First-principles data

PET-MAD-S 1.6+D3(BJ) (machine-learned potential) gives a (010)-oriented Cd2SeTe surface (Cm) (d_slab = 6.7 Å) a surface energy of 0.4 J/m2.
SCAN predicts that a two-dimensional structure of 2H-MoSSe (number of layers: 1) (remark: doubtful) has an EA of 4.6 eV.
hybrid DFT (HSE06) predicts that a Vac_{Sc}[0] center in MgY3Sc3Se8 (R-3m) (30-atom supercell, referenced to the pure elements) (remark: doubtful: it includes the strain energy of another functional's geometry) has a defect formation energy of 1.2 eV.
HISS predicts that Y3AlO (R-3m) has a density of states within about 0.4 eV of the Fermi energy of 0.540 states/eV per atom.
PBEsol+D3(BJ) predicts that a S_{Se} center (6-fold site) in Bi3Se4 (R-3m) (site fraction 1/16) (remark: doubtful: it includes the strain energy of another functional's geometry) has a substitution energy of -0.2 eV.
DFT-PBEsol predicts that CoAgAl2 (P-3m1) has a theoretical band gap E_g of 0.0 eV.
WC predicts that a two-dimensional structure of InSbTe2 (remark: doubtful) has a work function of 4.0 eV.
PET-OMat-S (machine-learned potential) predicts that a Ni_{Si}[0] center in NiSi2 (I4/mmm) (biaxially strained by -0.75% in the (001) plane, supercell of 24 atoms, nickel-rich) has a defect formation energy of -0.9 eV.
rev-vdW-DF2 gives a Vac_{Mg}[0] center in MgAgF4 (P2_1/c) (24-atom simulation cell) (remark: doubtful: the average over energy may be far from the value at the Fermi level itself, and can even change the other way) a density of states within about 0.4 eV of the Fermi energy of 0.331 states/eV per atom.
DFT (r2SCAN) gives wolframite-type FeWO4 a spin polarization near E_F of -95.19 % and a maximum site-projected spin moment of 3.546 Bohr magnetons. Experiment gives FeWO4 (P2/c) an ordered moment of 4.75 μB (for Fe, 30 K, neutron powder diffraction).
hybrid DFT (HSE06) gives a neutral C interstitial in Y3Au2Ag3 (P31m) (24-atom cell, from the pure elements) (remark: doubtful: it includes the strain energy of another functional's geometry) a defect formation energy of 2.0 eV.
DFT (r2SCAN) gives the (001) surface of YbAuIn2 (Cmcm) (3.8 Å film) (remark: doubtful) a density of states within about 0.2 eV of the Fermi energy of 0.967 states/eV per atom.
DFT-PBEsol gives a (110)-oriented Nb3Au surface (P4/mmm) (d_slab = 11.9 Å) a density of states within about 0.2 eV of the Fermi energy of 0.967 states/eV per atom.
hybrid DFT (HSE06) gives a Zn_{Mg} center (12-fold site) in Mg8YAg4 (C2/m) (site fraction 1/16) a density of states within about 0.4 eV of the Fermi energy of 0.408 states/eV per atom.
PET-OMat-S (machine-learned potential) gives BaRhIrSn2 (I-4m2) a ΔE_f of -0.5 eV/atom.
BEEF-vdW predicts that a Pt_{Ni} center in NiZrGeAs (P4/nmm) (site fraction 1/8) (remark: doubtful: it includes the strain energy of another functional's geometry) has a substitution energy of 0.4 eV.
DFT (r2SCAN) gives a F_{O} center in RbAgO2 (Pmmm) (site fraction 1/16) a total spin moment per cell of 1 Bohr magnetons and a maximum site-projected spin moment of 0.192 Bohr magnetons.
DFT (r2SCAN) gives Pd substituting for Ag (site 3 of 4) in Co3Ag2 (P3m1) (25% Pd) a density of states within about 0.4 eV of the Fermi energy of 0.760 states/eV per atom, a spin polarization near E_F of -63.90 %, a total spin moment per cell of 11.57 Bohr magnetons and a maximum site-projected spin moment of 2.145 Bohr magnetons.
AM05 predicts that the (001) surface of HfNb2Sb (Cmcm) (5.3 Å film) has a work function of 3.4 eV.
HISS predicts that a Vac_{Au}[0] center in Nb6RhAu (Pm-3) (32-atom simulation cell) has a density of states within about 0.4 eV of the Fermi energy of 0.700 states/eV per atom.
LDA (VWN) gives Y2CoZn (Fm-3m) a density of states within about 0.4 eV of the Fermi energy of 0.767 states/eV per atom.
DFT-PBEsol gives La8Au6LiCu (Fmm2) a density of states within about 0.4 eV of the Fermi energy of 0.935 states/eV per atom and a mixing enthalpy with respect to Pmm2 La4Au3Cu and Pmm2 La4Au3Li of -1.007 meV atom⁻¹.
DFT (r2SCAN) gives a Vac_{Sb}[0] center in Y5Sb3 (P6_3/mcm) (32-atom simulation cell) an average outward relaxation of the first-neighbor shell around the defect of -0.004 Å and a largest host-atom relaxation distance of 0.106 Å.
SevenNet-0 (machine-learned potential) gives LiFePb2O6 (R3) a G_H of 40.41 GPa, a modulus of elasticity (Hill average) of 102.5 GPa, a single-crystal elastic constant C11 of 148.9 GPa, a single-crystal elastic constant C12 of 65.52 GPa, a single-crystal elastic constant C13 of 37.36 GPa and a single-crystal elastic constant C33 of 103.6 GPa.
RS-DDH predicts that Mg2CdZnSe4 (P3m1) has a theoretical max. energy gap near E_F of 2.600 eV and a theoretical ε(lowest unoccupied) − ε(highest occupied) of 2.600 eV.
PBEsol+DMFT gives Sn substituting for Fe (next to 8 Fe) in Fe3Si (Fm-3m) (1 in 24) a largest screened d-shell local moment in the paramagnetic phase of 2.396 Bohr magnetons and a largest unscreened (instantaneous) d-shell local moment of 2.646 Bohr magnetons.
DFT (r2SCAN) predicts that a Pd_{In} center in B1 InP (site fraction 1/16) has a lattice parameter a of 5.466 Å, an average nearest-neighbor distance at the 6-coordinate dopant site of 2.507 Å and a ΔV_atom/V_atom of -1.453 %.
hybrid DFT (HSE06) gives a Si_{Al} center in Zn7Al (Fm-3m) (site fraction 1/4) (remark: doubtful) a substitution energy of 0.7 eV.
vdW-DF3-opt1 gives a (001)-oriented BaZnSe2 surface (Pnma) (d_slab = 22.8 Å) a theoretical band gap E_g of 1.6 eV.
DFT (r2SCAN) predicts that a (110)-oriented CdSn4Se5 surface (I4/m) (d_slab = 13.2 Å) has an EA of 3.8 eV.
BLYP gives Zr5Ti3O4 (Cm) a density of states within about 0.4 eV of the Fermi energy of 0.455 states/eV per atom.
PBEsol+D3(BJ) gives a (110)-oriented MgGa2 surface (I4/mmm) (d_slab = 6.4 Å) (remark: doubtful) a density of states within about 0.2 eV of the Fermi energy of 0.383 states/eV per atom.